DFT results

## tetragonal Bi1 O6 Pb1 Y1 Zr1 (P4bm)
r2SCAN+rVV10 results
volume: 14.9 Å³/atom

## scheelite-type PbWO4 (I41/a), (001) surface
r²SCAN results
surface energy: 0.35 J/m2

## monoclinic vanadium(V) oxide (Cc)
r2SCAN+U results
remark: without LO-TO splitting
top optical phonon: 1080 cm-1
experimental value: V2O5 (Pmmn): highest zone-centre phonon 992 cm⁻¹ (Raman spectroscopy)

## TlHoS2 (R-3m)
a model fitted to full electron-phonon transport (PBEsol, on bands fitted to HSE06's) results
best power factor with electrons, as a mean over directions, by a model fitted to full matrix elements: 6.4 μW/(cm K²)

## monoclinic Mo4 N8 Zn2 Zr1 (P2/c)
HSE06 results
theoretical least direct gap: 1.67 eV

## cubic C1 Ga1 Ta4 Zn1 (F4̄3m)
r²SCAN results
volume: 14.8 Å³/atom

## trigonal Nb1 S4 Ti1 (P3̄m1)
r2SCAN+rVV10 results
spin polarisation of the current, negative for the minority spin: 0.00 %
root-mean-square Fermi velocity: 4.22 10⁵ m/s
lowest plasma frequency of any direction: 0.54 eV
resistivity times mean free path: 23.8 10⁻¹⁶ Ω m²
resistivity times mean free path, along the best axis: 16.1 10⁻¹⁶ Ω m²
resistivity times mean free path, along the worst axis: 701.8 10⁻¹⁶ Ω m²

## cubic Mn1 O6 Sr2 Ti1 (Fm3̄m)
r2SCAN+U results
net moment: 0.00 μB/atom

## BaB2C2 (I4/mcm)
r²SCAN results
electronic permittivity by r2SCAN: 13.05

## monoclinic Cs1 In3 Te4 (C2/c)
HSEsol results
theoretical band gap: 1.57 eV

## hexagonal As1 La1 Pd1 (P6₃/mmc)
r²SCAN results
density: 7.89 g/cm³
energy above competing phases: -51 meV/atom
cohesive energy: 5.03 eV/atom
states at Fermi level: 0.11 per eV per atom

## monoclinic Cr1 Na4 O6 Sb1 (C2), (101̄)-oriented surface
r2SCAN+U results
surface energy: 0.87 J/m2